First-principles data

compound & symmetry & system & method & result & experiment \\
\hline
WC-type vanadium(III) nitride & - & - & PET-MAD-S 1.6 (machine-learned potential) & incompressibility 299 GPa & VN (Fm-3m): bulk modulus 268 GPa (single crystal, film, Voigt-Reuss-Hill average of measured single-crystal elastic constants) \\
Ru2IrCuAl2 & P4/mmm & (110) surface, 8.4 Å film & BEEF-vdW & DOS near E$_F$ (about ±0.2 eV) 1.023 states/eV per atom & - \\